Simulation summary

We ran r2SCAN+rVV10 on trigonal TaSn2PtS8 [P3m1] (on the lattice of TaSn2PtSe8) and found that its mean density of states in a window of roughly ±0.4 eV centred on EF is 0.230 states/eV per atom. We ran DFT-LDA on PbHg2MgTe4 [R3m] and found that its volume per atom is 36.1 Å³ per atom. When LaMn2SiN [Cmcm] is calculated with PET-OMat-S (machine-learned potential), the formation energy per atom is -0.78 eV atom⁻¹. We ran DFT (PBEsol) on trigonal Cd5HgSSe5 [P3m1] and found that its formation energy per atom is -0.49 eV atom⁻¹. We ran LAK on In2TaNbO8 [P2] and found that its formation energy per atom is -2.68 eV atom⁻¹. When triclinic Pt6Cu8SnPb [P-1] is calculated with DFT (PBEsol), the volume per atom is 14.1 Å³ per atom. When tetragonal Mg3NbAu4 [P4/mmm] (-1% biaxial strain in the (001) plane) is calculated with MS-PBEl (remark: doubtful: the k-mesh, or the interpolation on it, may be too coarse), the mean density of states in a window of roughly ±0.2 eV centred on EF is 0.405 states/eV per atom. When bismuthinite (bismuth sulfide) [Pnma] is calculated with CHGNet 0.3.0+D3(BJ) (machine-learned potential), the volume per atom is 23.2 Å³ per atom. Measurements on it find a volume of 25.36 Å³/atom (diffraction).